First-principles data

1. ordered Ge$_{0.25}$Sn$_{0.5}$Si$_{0.25}$O$_{2}$ (space group C2/m), in the HfSn$_{2}$SiO$_{8}$ lattice: PBE mean distance to the closest neighbouring atom 1.930 angstrom, mean bond length between the Ge site and its 6 nearest neighbours 1.999 angstrom
2. cubic ZrBaO$_{3}$, relaxed from Pm-3m: PBEsol total (electronic + ionic) dielectric constant 74.6 [experimental value: static permittivity = 43 (perovskite, 298 K)]
3. Zn$_{4}$Mn$_{3}$Ta (space group Cmmm), (100) in-plane biaxial strain of -0.75%: PBEsol longest Ta–neighbour distance in the first coordination sphere 2.777 angstrom, strain perpendicular to the (100) plane 1.238 %
4. WZ InP: GW (G₀W₀@LDA) calculated minimum direct energy gap 1.281 eV [experimental value: InP (P63mc): band gap = 1.42 eV (nanostructure, 300 K, photoluminescence)]
5. ordered PbS$_{0.2}$Te$_{0.8}$ (space group I4/mmm): PBE CBM effective mass 0.19 m0
6. ordered Ga$_{0.5}$Al$_{0.5}$P (space group R3m), (11-20)-plane biaxial strain: -2.25%, cell clamped out of plane: PET-MAD-S 1.6 (machine-learned potential) strain energy E$_{s}$ 12.92 meV atom⁻¹, half-trace of the in-plane stress tensor (compression negative) -4.804 GPa
7. ordered PbZr$_{0.5}$Hf$_{0.5}$O$_{3}$ (space group Pmm2), (001)-plane biaxial strain: +2%, cell clamped out of plane: PBEsol (remark: doubtful) direction-averaged hole mass m$_{h}$ (harmonic mean) 0.625 m0
8. fcc Mo: TPSS DOS near E$_{F}$ (about ±0.2 eV) 1.242 states/eV per atom, average Fermi velocity 5.459 10⁵ m/s
9. NbHf$_{3}$O$_{8}$ (space group I-42m), uniaxial strain ε = -1.5% along [001]: PBE (remark: doubtful: the average over energy may be far from the value at the Fermi level itself, and can even change the other way) DOS near E$_{F}$ (about ±0.4 eV) 0.340 states/eV per atom
10. NdLaO$_{3}$ (space group P3m1): PBEsol0 maximum local spin moment 2.818 Bohr magnetons
11. SD-Li$_{2}$PNO$_{2}$, (010) in-plane biaxial strain of +3%: r2SCAN volume per atom 9.9 Å3/atom
12. half-Heusler FeNiSb: PBEsol (remark: not the ground state) volume per atom 15.9 Å3/atom
13. W3MoO12 (space group Amm2), -2.4% uniaxial strain along [010]: r2SCAN uniaxial stress σ (positive in tension) -5.493 GPa
14. L12 NiPt3 (space group Pm-3m): PBE incompressibility 253 GPa
15. ordered Ga$_{0.5}$Al$_{0.5}$As (space group P3m1), (0001) in-plane biaxial strain of +3%: HSE06@PBE calculated minimum direct energy gap 1.023 eV
16. K4PtNi (space group R-3m): PBEsol unit-cell parameter a 5.326 angstrom, lattice parameter c 26.34 angstrom, density 3.159 g/cm3, mean distance to the closest neighbouring atom 3.235 angstrom, distance from nickel to the closest atom in its first coordination shell 3.292 angstrom, longest Ni–neighbour distance in the first coordination sphere 3.365 angstrom
17. sudburyite (PdSb) (space group P63/mmc), at 1 GPa: PBE volume per atom 21.3 Å3/atom [experimental value: PdSb (P63/mmc) at ambient pressure: volume = 20.10 Å³/atom (diffraction)]
18. Mg5ZnO6 (space group C2/m), -1% biaxial strain in the (001) plane: SevenNet-0 (machine-learned potential) volume per atom 9.6 Å3/atom
19. AuPd$_{2}$Ag (space group Cmmm): PBE DOS near E$_{F}$ (about ±0.2 eV) 0.578 states/eV per atom, average Fermi velocity 5.840 10⁵ m/s
20. Zn3SSeTe (space group Imm2): PBEsol volume per atom 23.0 Å3/atom
21. V$_{2}$Na$_{2}$K$_{2}$O$_{5}$ (space group P2$_{1}$/c): r2SCAN net magnetization 0.00 Bohr magnetons per atom
22. ordered Mg$_{0.25}$Hg$_{0.25}$Zn$_{0.5}$S (space group P3m1): MACE-MPA-0 (machine-learned potential) G$_{VRH}$ 21.41 GPa, modulus of elasticity (Hill average) 57.24 GPa, elastic modulus C$_{11}$ 87.61 GPa, elastic modulus C$_{12}$ 44.88 GPa, elastic modulus C$_{13}$ 37.84 GPa, elastic modulus C$_{33}$ 109.7 GPa
23. ReW$_{3}$ (space group P4/mmm): PBEsol E$_{form}$ 0.04 eV atom⁻¹
24. NiAs-type PtSn (space group P63/mmc), -1% uniaxial strain along [11-20]: PBE total DOS at the Fermi energy 0.389 states/eV per atom, average Fermi velocity 9.492 10⁵ m/s, strain energy E$_{s}$ 0.196 meV atom⁻¹, uniaxial stress σ (positive in tension) -0.414 GPa
25. ZnSiN$_{2}$ (space group R3m), -2.25% strain along the [11-20] axis, no transverse cell relaxation: PET-OMAD-S (machine-learned potential) lowest optical phonon frequency at Γ (imaginary shown as negative) 148.7 1/cm
26. LiAuAgAl (space group F-43m): PBE+D3(BJ) volume per atom 15.5 Å3/atom
27. MgNaHBr$_{2}$ (space group Pmmm): MACE-MPA-0 (machine-learned potential) lowest optical phonon frequency at Γ (imaginary shown as negative) 56.44 1/cm
28. Ga$_{3}$BP$_{3}$Sb (space group Pmm2): PBE E$_{form}$ -0.15 eV atom⁻¹
29. Sn$_{4}$Mn$_{4}$O$_{13}$ (space group F-43m): PBE+U unit-cell parameter a 9.955 angstrom
30. α-AlF$_{3}$: optB88-vdW incompressibility 44 GPa [experimental value: bulk modulus = 53.06 GPa (powder, 295 K, diamond-anvil X-ray diffraction)]
31. L12 Ni$_{3}$Pd (space group Pm-3m): PET-OMat-S (machine-learned potential) volume per atom 12.0 Å3/atom
32. Ba3Al2Si2 (space group Immm), +1% biaxial strain in the (010) plane: PBEsol unit-cell parameter a 4.302 angstrom, b-axis lattice constant 4.973 angstrom, lattice parameter c 20.04 angstrom, density 4.044 g/cm3, mean distance to the closest neighbouring atom 2.944 angstrom, distance from silicon to the closest atom in its first coordination shell 2.542 angstrom [experimental value: Ba3Al2Si2 (Immm): a = 4.204, b = 5.081, c = 19.57 Å (diffraction, on the paper's own axes)]